Computed values

We ran DFT-r2SCAN on AgCuSeO4 (#82) and found that its volume is 14 Å³ per atom. We ran PET-OMat-S (machine-learned potential) on CrNb2CN2 (I4/mmm) and found that its shear modulus (Hill average) is 98.87 GPa, its Young's modulus (Hill average) is 258.5 GPa, its elastic constant C11 is 399.3 GPa, its elastic constant C12 is 225.8 GPa, its elastic constant C13 is 120.9 GPa and its elastic constant C33 is 321.0 GPa. When HgZnSn2Sb4 (#42) is calculated with GAM (remark: doubtful: it includes the strain energy of another functional's geometry), the energy relative to the I-4 order is 8.423 meV/atom. We ran rSCAN on V7Ni (I4/mmm) and found that its density of states within about 0.2 eV of the Fermi level is 0.938 states/eV per atom. We ran DFT-HSE06 on Mg2CrTaN4 (#10) ([100] axis strained uniaxially by +0.75%) and found that its calculated band gap is 1.7 eV. We ran DFT-PBEsol on zircon-type scandium phosphate (#141) and found that its calculated band gap is 4.7 eV. In the lab, ScPO4 (I41/amd) shows an optical gap of 7.5 eV (powder, exciton peak in VUV luminescence excitation spectrum). We ran SevenNet-0 (machine-learned potential) on Ag7Pb (#225) and found that its shear modulus (Hill average) is 14.24 GPa, its Young's modulus (Hill average) is 40.17 GPa, its elastic constant C11 is 88.88 GPa, its elastic constant C12 is 68.25 GPa, its elastic constant C44 is 17.66 GPa and its Poisson's ratio (Hill average) is 0.411. We ran DFT-PBEsol on Y4SnPTe2 (#74) (C2/m atomic arrangement with 62% mixed pairs) and found that its longitudinal speed of sound in a polycrystal is 4.588 km/s, its transverse speed of sound in a polycrystal is 2.639 km/s and its elastic Debye temperature is 291.1 K. We ran DFT-PBEsol on PuRh2Si2 (I4/mmm) (+1% biaxial strain in the (100) plane) (remark: not the ground state) and found that its net magnetic moment is 1.1 μB per atom. We ran DFT-PBEsol on SrBaHfVO6 (#216) (magnetic moments reversed on every other (111) plane) and found that its volume is 13 Å³ per atom. We ran DFT-r2SCAN on Cd2Sc3AlO8 (#166) and found that its formation energy is -3.0 eV per atom. When ScY2AlGaN5 (#8) is calculated with BLYP, the hole mass (harmonic mean over directions) is 1.956 m_e.